When In3Y in Pm-3m (with the lattice vectors of YTl3) is calculated with SCAN, the near-Fermi-level density of states (DOS, window half-width ≈ 0.2 eV) is 0.431 states/eV per atom.
We ran r²SCAN on As2CuMnSr in I-4m2 and found that its near-Fermi-level density of states (DOS, window half-width ≈ 0.2 eV) is 0.228 states/eV per atom, its spin polarization near the Fermi level is 99.25 % and its maximum spin magnetic moment on a single atom is 3.904 Bohr magnetons.
When AlTaO4 (aluminum tantalate) in Cmc2_1 (-0.75% equibiaxial strain in (001)) is calculated with GGA-PBEsol, the longest Ta–neighbour distance in the first coordination sphere is 2.023 angstrom and the strain component in the direction normal to (001) is 0.918 %.
We ran GGA-PBEsol on BaSrTi2O6 (BST50) in Pm (-1.6% equibiaxial strain in (100)) and found that its unit-cell edge length a is 4.051 angstrom, its b is 3.868 angstrom, its length of lattice vector c is 7.786 angstrom, its crystal density is 5.672 g/cm^3, its nearest-neighbor distance averaged over all atoms is 2.059 angstrom and its d_min(Ti–first shell) is 1.846 angstrom.
When Ge2HfTi in Cmmm (under uniaxial strain of +1.5% in the [010] direction) is calculated with GGA-PBEsol, the computed energy band gap is 0.00 eV.
When orthorhombic perovskite potassium niobate (sheared by +1.5% between the [100] and [010] axes) is calculated with GGA-PBEsol, the d_min(K–first shell) is 2.738 angstrom.
When BiNaSe2 in R-3m (with the lattice vectors of AgBiSe2) is calculated with GGA-PBEsol, the lowest ω_opt(Γ) (< 0 if imaginary) is 88.76 cm⁻¹.
We ran PBE+D3(BJ) on AgSbCl4 in C2/m (+2% biaxial strain in the (100) plane) (remark: doubtful) and found that its directional harmonic mean hole mass ⟨1/m_h*⟩⁻¹ is 2.241 m₀.
We ran r²SCAN on Ag2CoSn in Fm-3m and found that its mean atomic volume is 17.0 Å3/atom.
We ran GGA-PBE on BiMnO3 (bismuth manganite) in R3 (remark: not the ground state) and found that its maximum spin magnetic moment on a single atom is 4.573 Bohr magnetons. Experimentally, BiMnO3 (monoclinic perovskite, C2) has an ordered moment of 3.2 μB (for Mn, 20 K, neutron powder diffraction).
When TiW in Cmmm (biaxially strained by +2% in the (001) plane, cell otherwise fixed) is calculated with GGA-PBEsol, the lowest ω_opt(Γ) (< 0 if imaginary) is 146.1 cm⁻¹.
We ran GGA-PBE on Fe2HF in P-4m2 (at 6 GPa) and found that its computed energy band gap is 0.00 eV.
We ran WC on B2 AlRu in Pm-3m (with the lattice vectors of TiRu) and found that its near-Fermi-level density of states (DOS, window half-width ≈ 0.2 eV) is 0.870 states/eV per atom and its Fermi-surface average of v_F is 5.159 10⁵ m/s.
When Hf2O8ScTa in I-4 (+2% equibiaxial strain in (001)) is calculated with GGA-PBEsol (remark: doubtful), the directional harmonic mean hole mass ⟨1/m_h*⟩⁻¹ is 1.620 m₀.
We ran Tersoff (force field) on Ge3Si in P3m1 (+2.4% biaxial strain in the (0001) plane, other dimensions held) and found that its E_strain is 15.57 meV per atom and its mean in-plane stress (negative in compression) is 4.474 GPa.
We ran PET-OMAD-S (machine-learned potential) on PbSi3C2Ge2 in Cm and found that its mean atomic volume is 16.5 Å3/atom.
We ran GGA-PBE on rock-salt BaS in Fm-3m (-1% uniaxial strain along [001]) (remark: without LO-TO splitting) and found that its highest Γ-point phonon frequency is 151 cm⁻¹. Experiment gives unstrained BaS (Fm-3m) a highest zone-centre phonon of 150 cm⁻¹ (infrared reflection TO mode).
When Al9FeNa3Si5 in P-62m is calculated with GGA-PBE, the E_form is -0.07 eV atom⁻¹.
We ran LAK on K2AgMnF6 in Fm-3m (remark: doubtful: it includes the strain energy of another functional's geometry) and found that its E_form is -2.78 eV atom⁻¹.
We ran PBE0+D3(BJ)-ATM on C5Si4Sn in R3m and found that its computed direct gap E_g,dir is 4.315 eV.
We ran GGA-PBE on Li2O2Pb in C2/c and found that its crystal density is 5.578 g/cm^3, its nearest-neighbor distance averaged over all atoms is 1.910 angstrom, its unit-cell edge length a is 7.573 angstrom, its b is 8.861 angstrom, its length of lattice vector c is 5.854 angstrom and its lattice parameter β (conventional cell) is 129.9 degrees.
When CdMgS2 in P3m1 (at 2 GPa) is calculated with SevenNet-l3i5 (machine-learned potential), the mean atomic volume is 23.8 Å3/atom.
When HfSiTi in P6_3/mmc (+2.4% equibiaxial strain in (0001)) is calculated with GGA-PBE (remark: without LO-TO splitting), the highest Γ-point phonon frequency is 311 cm⁻¹.
We ran PBE+D3(BJ) on KF (potassium fluoride) in Fm-3m and found that its static dielectric constant ε_0 is 5.9. Experimentally, it has a static permittivity of 5.46.
When O5SnW in Cc (at 4 GPa) is calculated with GGA-PBEsol (remark: doubtful), the directional harmonic mean hole mass ⟨1/m_h*⟩⁻¹ is 5.605 m₀.
When hexagonal iron telluride in P6_3/mmc (P63/mmc before relaxation) is calculated with GGA-PBEsol, the unit-cell edge length a is 4.010 angstrom, the length of lattice vector c is 4.976 angstrom, the crystal density is 8.792 g/cm^3, the nearest-neighbor distance averaged over all atoms is 2.558 angstrom and the minimum Fe–neighbor distance d_min is 2.488 angstrom. Measurements on FeTe (P63/mmc) find a = 3.808, c = 5.662 Å (NiAs type). Measurements on FeTe (P4/nmm) find a density of 6.8 g/cm³.
We ran GGA-PBEsol on FeGa4 in Im-3m (remark: doubtful) and found that its mean atomic volume is 16.4 Å3/atom.
We ran HSE06@PBE on In3GaAl2P6 in P3m1 and found that its computed direct gap E_g,dir is 1.618 eV.
When CdO4Sn3 in P4mm is calculated with MACE-MPA-0+D3(BJ) (machine-learned potential) (remark: without LO-TO splitting), the highest Γ-point phonon frequency is 484 cm⁻¹.
When Gd3Ir6GeSi2 in P63/mmc is calculated with PBE+U, the maximum spin magnetic moment on a single atom is 6.900 Bohr magnetons.
We ran r²SCAN on Au2CuSn3 in Cm and found that its d_min(Au–first shell) is 2.631 angstrom and its longest Au–neighbour distance in the first coordination sphere is 2.969 angstrom.
We ran GGA-PBE on Ga5In5La2Ni in I-4m2 and found that its near-Fermi-level density of states (DOS, window half-width ≈ 0.4 eV) is 0.388 states/eV per atom.